Simulation summary

r²SCAN predicts that tetragonal ZnHgS2 (zinc mercury sulfide) (P4/mmm) has a B_0 of 86 GPa.
PET-MAD-S 1.6 (machine-learned potential) predicts that tetragonal InAgKCsCl6 (P42/mmc) has a heat of formation of -1.65 eV per atom.
PBEsol predicts that rhombohedral Sn3Si7 (tin silicide) (R3m) (-1.6% biaxial strain in the (0001) plane) has a strain energy of 6.090 meV atom⁻¹ and a mean in-plane stress σ_∥ (positive = tensile) of -2.517 GPa.
PW91 predicts that trigonal FeCrSeTe (P3m1) has a ⟨v_F⟩ of 3.128 10⁵ m/s and a largest single-site spin moment (m_max) of 2.870 μ_B.
PET-OMat-S (machine-learned potential) predicts that tetragonal PtNiSi2 (platinum nickel silicide) (P4mm) has an average volume per atom of 13.3 Å3/atom.
PBEsol gives rock-salt LaP (Fm-3m) (remark: doubtful) a DOS within ~0.2 eV of E_F of 0.117 states/eV per atom.
rigid-ion Morse (force field) gives CoZn2O3 (Cm) a Voigt–Reuss–Hill shear modulus of 36.10 GPa, a VRH-averaged elastic modulus E of 99.71 GPa, a Hill-averaged Poisson ratio of 0.381, an isotropic aggregate V_P of 5.801 km s⁻¹, a transverse acoustic velocity v_T in polycrystalline form of 2.542 km s⁻¹ and a Debye temperature Θ_D from the average sound velocity of 375.6 K.
PBE predicts that monoclinic InAlO3 (indium aluminum oxide) (C2/m) (remark: doubtful) has a directionally averaged hole effective mass (harmonic mean) of 0.838 m_e.
Measurements on S (Fddd) find a static permittivity of 3.9 (293 K). PBEsol gives trigonal S (P3121) a static relative permittivity of 5.7.
PBE predicts that cubic RbKRhF6 (rubidium potassium rhodium fluoride) (F-43m) (-1.5% uniaxial strain along [001]) has a DOS within ~0.2 eV of E_F of 0.799 states/eV per atom, a spin polarisation near the Fermi level of -99.55 % and a largest single-site spin moment (m_max) of 0.678 μ_B.
Experiment gives Te (P3221) a volume of 33.94 Å³/atom (diffraction). PBEsol predicts that trigonal Te has an average volume per atom of 32.0 Å3/atom.
PET-MAD-S 1.6 (machine-learned potential) predicts that monoclinic SnGe (tin germanide) (P2/c) has a heat of formation of 0.29 eV per atom.